Calculated properties

The (101̄7) surface of rhombohedral MoB₂ was studied in r2SCAN+rVV10, where its surface formation energy equals 3.23 J/m^2. alpha-LiAlH4 [P21/c] was studied in hybrid DFT (HSE06), where its calculated band gap equals 5.74 eV. TbTiO₃Cl [C2/m] was studied in hybrid DFT (HSE06) (remark: 4f levels left out), where its calculated band gap equals 4.94 eV. Within r2SCAN+U, K₂FeF₅ [Pnma] is found to have a mean atomic volume of 14.9 A^3/atom. When it is measured, the volume is 15.15 Å³/atom (296 K, diffraction). Within DFT (r2SCAN), interstitial Na in beta-ZrSi [Cmcm] is found to have a binding energy of a single interstitial Na atom of -6.27 eV, an insertion voltage V_ins (one Na atom added) of -6.27 V, a relaxation volume Ω_rel of an interstitial sodium atom of 19.3 Å3 and a ΔM_tot of the cell on adding one Na atom of 0.00 μ_B. Within DFT (r2SCAN), a neutral Mg vacancy in MgZrO3 [R-3] (Mg-rich) is found to have a formation energy E_f of 9.46 eV. Within DFT (r2SCAN), Sn₂Te₅ [C2/m] is found to have a calculated volume deformation potential aV of the bandgap of 6.50 eV and a calculated volume deformation potential of the minimum direct band gap of 2.62 eV. Within DFT (r2SCAN), ordered Ag₂MgGa₀.₈₇₅Al₀.₁₂₅F₇ [C2/m] is found to have a mean atomic volume of 12.8 A^3/atom. Within DFT (r2SCAN), TcFe₃Ga₂ [Cmmm] is found to have a maximum magnetic moment on an individual atom of 2.90 μ_B, a saturation magnetisation μ_0M_s of 0.00 T, an abs(P(EF)) of 0.00 % and a magnetic energy difference ΔE = E_other − EFM (lowest-energy other order) of -7 meV per magnetic atom. The (121) surface of YVO₃ [Pnma] was studied in DFT (r2SCAN) (remark: with the H2O split), where its cation-site H₂O adsorption energy equals -1.85 eV and its relative energy of adsorption ΔEad(H₂O) − ΔEad(NH₃) at a surface metal or metalloid ion equals -0.50 eV. Within DFT-PBEsol, WC-type ZrSe [P6̄m2] is found to have a mean atomic volume of 19.4 A^3/atom. Within DFT (r2SCAN), interstitial S in YTaPt6 [P4/mmm] is found to have a binding energy of a single interstitial S atom of -3.26 eV, a relaxation volume Ω_rel of an interstitial sulfur atom of 25.4 Å3 and a ΔM_tot of the cell on adding one S atom of 0.00 μ_B. BaGa₂O₄ [P6₃] was studied in DFT (r2SCAN), where its mean atomic volume equals 15.7 A^3/atom. Within DFT (r2SCAN), the (100) surface of rock-salt HfN [Fm3̄m] is found to have a ΔE_F* (r2SCAN) of -2.873 eV. Within DFT (r2SCAN), Al7TiW12O48 [P1] is found to have a D_calc of 5.04 g/cm³, a formation energy with respect to competing phases of 27 meV/atom and a cohesive energy Ec of 6.44 eV atom⁻¹. CaNi₇Ge₁₂O₃₂ [Cm] was studied in r2SCAN+U, where its mean atomic volume equals 10.4 A^3/atom. BaCaZn [Cmcm] was studied in hybrid DFT (HSE06), where its calculated band gap equals 0.00 eV. MgTi₅N₆ [C2/m] was studied in DFT (r2SCAN), where its particle elongation (Gibbs–Wulff construction) equals 1, its ECS flatness equals 1, its mean surface energy of the equilibrium morphology equals 1.445 J/m^2, its formation energy E_f of 5 nm NPs equals -1.707 eV atom⁻¹ and its equilibrium morphology sphericity equals 0.81. Within DFT (r2SCAN), the (111̄) surface of Li₅YS₄ [P2/m] is found to have a surface formation energy of 0.44 J/m^2. Within r2SCAN+rVV10, TlTb₄Se₃ [I4/mmm] is found to have a bulk elastic modulus of 78 GPa. Within DD-r2SCANH with spin-orbit coupling, AgMg₂InTe₄ [I4̄2m] is found to have a bandgap difference (lowest direct − fundamental, DD-r2SCANH) of 0.00 eV. HfCuGa [P6₃/mmc] was studied in DFT-PBEsol, where its shear modulus μ equals 77 GPa and its E-modulus equals 195 GPa. UNi₂Si₂ [I4/mmm] was studied in DFT (r2SCAN), where its formation energy per atom equals -0.70 eV atom⁻¹. Within DFT (r2SCAN), Sr₂Zr₇O₁₆ [R3̄] is found to have an E_f(V_O) at the surface of 6.44 eV. CsMo3S3 [P63/m] was studied in DFT (r2SCAN), where its mean atomic volume equals 24.3 A^3/atom. Within DFT (r2SCAN), the (111) surface of G-phase Hf₆Ni₁₆Si₇ (no spin) is found to have a surface formation energy of 2.52 J/m^2. Within r2SCAN, against HSE06's band edges, the point defect Al_Ge in orthopyroxene MgGeO₃ is found to have a donor CTL below the CB minimum of 4.69 eV. Cr₃GeN [P4̄2₁m] was studied in DFT-PBEsol, where its shear modulus μ equals 109 GPa and its E-modulus equals 283 GPa. Within hybrid DFT (HSE06), Ba3SiS5 [Pnma] is found to have a calculated band gap of 3.82 eV. Nb₅W₂ [I4/mmm] was studied in DFT (r2SCAN), where its D_calc equals 11.42 g/cm³, its formation energy with respect to competing phases equals 19 meV/atom, its cohesive energy Ec equals 6.89 eV atom⁻¹ and its density of states at the Fermi level equals 0.97 per eV per atom. Within DFT (r2SCAN), the (303̄2) surface of Cu₂Si [P6̄2m] is found to have a surface formation energy of 0.90 J/m^2. Within optB88-vdW, CrSe2 [P-3m1] is found to have a maximum magnetic moment on an individual atom of 2.44 μ_B, a saturation magnetisation μ_0M_s of 0.42 T, an abs(P(EF)) of 67 % and a magnetic energy difference ΔE = E_other − EFM (lowest-energy other order) of 32 meV per magnetic atom.